First-principles data

In experiments on Na4BeAlSi4O12Cl (I-4), the volume is 14.33 Å³/atom (338 K, diffraction). We ran DFT-r2SCAN on tugtupite (Na4BeAlSi4O12Cl) and found that its volume is 14.3 A^3/atom.
When ordered AgGa0.5Al0.5O2 (space group #82) is calculated with DFT-r2SCAN, the volume is 13.1 A^3/atom.
When BaLaFe2O6 (space group #123) is calculated with DFT-r2SCAN, the volume is 12.1 A^3/atom.
When Rb2Pd3S4 (space group #69) is calculated with DFT-r2SCAN, the volume is 25.0 A^3/atom.
When TiF (space group #166) is calculated with r²SCAN+rVV10, the volume is 12.9 A^3/atom.
As measured, Sr4Ru3O10 (Cmce) has a volume of 12.87 Å³/atom (diffraction). When Ruddlesden–Popper Sr4Ru3O10 (space group #64) is calculated with DFT-r2SCAN, the volume is 12.8 A^3/atom.
In the lab, Cu2O (Pn-3m) shows a volume of 12.96 Å³/atom (diffraction). We ran DFT-r2SCAN on Cu2O (space group #224) and found that its volume is 12.8 A^3/atom.
When ordered BeSn0.5Si0.5P2 (space group #82) is calculated with DFT-r2SCAN, the volume is 18.2 A^3/atom.
We ran DFT-r2SCAN on Ba2CdWO6 (space group #12) and found that its volume is 14.6 A^3/atom.
We ran DFT-r2SCAN on Ca2Cu(PO4)2 (space group #12) and found that its volume is 12.8 A^3/atom.
When CaHfSiO5 (space group #15) is calculated with DFT-r2SCAN, the volume is 12.7 A^3/atom.
We ran r²SCAN+rVV10 on SbS (space group #164) and found that its volume is 25.8 A^3/atom.
As measured, TmCuB5O10 (Iba2) has a volume of 9.78 Å³/atom (diffraction). When TmCuB5O10 (space group #72) is calculated with DFT-r2SCAN, the volume is 9.7 A^3/atom.
Experimentally, Li8GeO6 (P63cm) has a volume of 9.37 Å³/atom (diffraction). We ran DFT-r2SCAN on Li8GeO6 (space group #185) and found that its volume is 9.2 A^3/atom.
Experiment gives Bi4Ti3O12 (Fmmm) a volume of 12.97 Å³/atom (diffraction). We ran DFT-r2SCAN on Bi4Ti3O12 (space group Cc) and found that its volume is 12.9 A^3/atom.
In experiments on Cu5As2 (Ibam), the volume is 13.57 Å³/atom (diffraction). When koutekite (Cu5As2) is calculated with DFT-r2SCAN, the volume is 13.4 A^3/atom.